When rock-salt TiC [Fm-3m] is calculated with HSE06 hybrid DFT, the V/N is 10.0 Å^3/atom. In experiments on it, the volume is 10.13 Å³/atom (diffraction).

We ran MACE-MPA-0 (machine-learned potential) on rhombohedral Bi<sub>7</sub>Sb [R3m, No. 160] and found that its V/N is 36.5 Å^3/atom.

We ran HSE06 hybrid DFT on Mg3Mn3Se4Te2 [P3m1] (remark: not the ground state) and found that its V/N is 28.5 Å^3/atom.

When monoclinic Cu<sub>2</sub>MgSnSSe<sub>3</sub> [Cm, No. 8] is calculated with HSE06 hybrid DFT, the V/N is 23.4 Å^3/atom.

When Ge4 S4 Se1 Te1 [P1] is calculated with N12 (remark: doubtful: it relaxed to a cell whose proportions differ from the given one's by over 8%), the V/N is 34.7 Å^3/atom.

We ran r2SCAN meta-GGA on hexagonal MgTi<sub>2</sub>C [P6<sub>3</sub>/mmc, No. 194] and found that its V/N is 15.5 Å^3/atom.

We ran DFT-LDA on orthorhombic PbAt<sub>2</sub> [Cmc2<sub>1</sub>, No. 36] and found that its V/N is 41.6 Å^3/atom.

We ran HSEsol on tetragonal Sc<sub>3</sub>ZnAl<sub>2</sub> [P4/mmm, No. 123] (+1.5% (110) biaxial strain) and found that its V/N is 19.0 Å^3/atom.

We ran HISS on trigonal Hf<sub>6</sub>CNO [P312, No. 149] and found that its V/N is 15.5 Å^3/atom.

When SrCa3S4 [P4/mmm] is calculated with BEEF-vdW, the V/N is 24.9 Å^3/atom.

We ran EAM (force field) on cubic Fe<sub>2</sub>Co [Fd-3m, No. 227] and found that its V/N is 12.3 Å^3/atom.

When hexagonal Cu<sub>3</sub>Sn [P6<sub>3</sub>/mmc, No. 194] (+2% (0001) biaxial strain) is calculated with PET-OMAD-S (machine-learned potential), the V/N is 14.1 Å^3/atom. In experiments on unstrained Cu3Sn (Cmcm), the volume is 14.29 Å³/atom (293 K, diffraction).

When tetragonal NbW<sub>3</sub> [P4/mmm, No. 123] is calculated with DFT-LDA, the V/N is 15.7 Å^3/atom.

When rhombohedral Ti<sub>3</sub>W<sub>2</sub> [R-3m, No. 166] is calculated with DFT (PBEsol), the V/N is 15.9 Å^3/atom.

When alpha-quartz SiO2 [P3221] (+0.5% uniaxial strain along [0001]) is calculated with Tersoff (force field), the V/N is 13.8 Å^3/atom. In the lab, unstrained SiO2 (P3221) shows a volume of 12.55 Å³/atom (diffraction).

We ran TPSS on β-Sn [I4<sub>1</sub>/amd, No. 141] (-2.4% uniaxial deformation along [100]) and found that its V/N is 27.6 Å^3/atom. Experiment gives unstrained Sn (I41/amd) a volume of 27.05 Å³/atom (diffraction).

When Na6OTe2 [Fm-3m] is calculated with DFT (PBEsol), the V/N is 24.5 Å^3/atom.

We ran SevenNet-l3i5 (machine-learned potential) on monoclinic Mg<sub>2</sub>ZnCdTe<sub>4</sub> [Pm, No. 6] and found that its V/N is 33.8 Å^3/atom.

When TiPt6Pd [P4/mmm] is calculated with r2SCAN meta-GGA, the V/N is 15.1 Å^3/atom.

We ran vdW-DF3-opt2 on cubic Ca<sub>3</sub>MgTe<sub>4</sub> [Pm-3m, No. 221] and found that its V/N is 30.5 Å^3/atom.

When FeGe [Pm-3m] is calculated with vdW-DF2, the V/N is 13.2 Å^3/atom. Experiment gives FeGe (P213) a volume of 12.89 Å³/atom (diffraction).

We ran DFT (PBEsol) on trigonal Mg<sub>2</sub>SnO<sub>4</sub> [P-3m1, No. 164] and found that its V/N is 12.1 Å^3/atom.

We ran DFT (PBEsol) on D022 VNi<sub>3</sub> (-0.75% (001) biaxial strain) and found that its V/N is 10.7 Å^3/atom. As measured, unstrained VNi3 (I4/mmm) has a volume of 11.31 Å³/atom (diffraction).

We ran r²SCAN+D3(BJ) on rhombohedral In<sub>5</sub>Ga<sub>2</sub>Sb<sub>3</sub>As<sub>4</sub> [R3m, No. 160] (-1.2% uniaxial deformation along [0001]) and found that its V/N is 29.0 Å^3/atom.

When W2ZnO4 [Fd-3m] is calculated with DFT-LDA, the V/N is 10.8 Å^3/atom.

We ran TM on tetragonal ScZr<sub>2</sub>Al [I4/mmm, No. 139] and found that its V/N is 20.8 Å^3/atom.

We ran DFT (PBEsol) on orthorhombic V<sub>3</sub>Pt<sub>5</sub> [Amm2, No. 38] and found that its V/N is 14.1 Å^3/atom.

We ran r2SCAN meta-GGA on cubic CuSn<sub>2</sub> [Fm-3m, No. 225] and found that its V/N is 22.1 Å^3/atom.

We ran PET-OMat-S (machine-learned potential) on rhombohedral HgZn<sub>3</sub>Te<sub>4</sub> [R3m, No. 160] and found that its V/N is 31.3 Å^3/atom.

When rhombohedral GaAlN<sub>2</sub> [R3m, No. 160] (+0.5% uniaxial deformation along [11-20]) is calculated with PET-OMat-S (machine-learned potential), the V/N is 11.2 Å^3/atom.

We ran r2SCAN meta-GGA on orthorhombic GaAl<sub>2</sub>P<sub>3</sub> [Imm2, No. 44] (+1% (001) biaxial strain) and found that its V/N is 20.6 Å^3/atom.

When rhombohedral PbGe<sub>2</sub>Si<sub>5</sub> [R3m, No. 160] is calculated with DFT (PBEsol), the V/N is 22.7 Å^3/atom.